Simulation summary

Compound, Symmetry, System, Functional, Remark, Result, experimental value
ordered YIn₀.₅Al₀.₅N₂, P3m1, -, PET-OMat-S (machine-learned potential), without LO-TO splitting, highest-frequency Γ mode without LO–TO splitting 726 cm^-1, -
LiMgAuSn, F-43m, on the lattice of LiMgPdSn, GGA-PBE, -, mean density of states in a window of roughly ±0.2 eV centred on EF 0.160 states/eV per atom; average band velocity magnitude at EF 8.232 10⁵ m/s; arithmetic mean of the Voigt and Reuss shear moduli 26.33 GPa; Young's modulus (Voigt–Reuss–Hill average) 72.20 GPa; elastic modulus C11 102.2 GPa; elastic modulus C12 88.71 GPa, -
Cd5S2SeTe2, R3m, +1% biaxial strain in the (0001) plane, GGA-PBEsol, -, a 4.387 angstrom; c-axis length 52.89 angstrom; volumetric mass density 5.427 g/cm³; average nearest-neighbor distance ⟨dNN⟩ 2.629 angstrom; minimum distance from Cd to its nearest neighbors 2.533 angstrom; distance from Cd to its farthest first-shell neighbor 2.813 angstrom, -
Sc2O3, R3m, -, SCAN, -, mean atomic volume 12 Å3/atom, "Sc2O3 (Ia-3): volume = 11.89 Å³/atom (296 K, diffraction)"